## ordered Ti3In0.5Ga0.5N (space group Fm-3m)
PET-OMAD-S (machine-learned potential) results
average volume per atom: 13.9 Å³/atom

## bismuth tantalate (space group I4_1/amd)
r²SCAN results
average volume per atom: 15.8 Å³/atom
observed: BiTaO4 (Pnna): volume = 13.72 Å³/atom (diffraction)

## AgGaSeTe (space group I212121)
r²SCAN results
average volume per atom: 27.7 Å³/atom

## ordered Sn0.4Ge0.2Si0.4 (space group R-3m), -1.6% biaxial strain in the (0001) plane
LDA results
average volume per atom: 25.0 Å³/atom